At the PET-OMat-S (machine-learned potential) level, BiPbMnBa in Imm2 (+2.4% uniaxial strain along [001]) (remark: doubtful: it relaxed to a cell whose proportions differ from the given one's by over 8%) shows a volume of 34 Å3/atom.
At the PBE level, CdZn3O4 in Cm (at 12 GPa) shows a longest center-to-vertex distance in the Zn coordination polyhedron of 1.993 Å and a volumetric strain of -8.450 %.
At the PBE+D3(BJ) level, 2H-VSe2 in P63/mmc shows a volume of 19 Å3/atom.
At the rev-vdW-DF2 level, YTaO4 in P-4m2 shows a calculated Eg^dir of 2.781 eV. When YTaO4 (C2/c) is measured, the band gap is 5.0 eV (transmittance).
According to PBEsol+D3(BJ), BaCl2 in Pnma has a conduction-band effective mass of 0.65 m_e.
According to r2SCAN, ordered Sn0.3Si0.7 in I-4m2 (-0.75% uniaxial strain along [001]) has an electronic density of states near the Fermi level (within about 0.2 eV) of 0.120 states/eV per atom, an elastic strain energy of 0.421 meV per atom and a σ_uniaxial (tensile > 0) of -0.720 GPa.
According to PET-OMAD-S+D3(BJ) (machine-learned potential), YSc2InN4 in I-4m2 (+1% biaxial strain in the (001) plane) has a volume of 12 Å3/atom.
According to PET-OMat-S (machine-learned potential), In3Cd2RhCe in P-4m2 (+3% biaxial strain in the (100) plane) has a volume of 25 Å3/atom.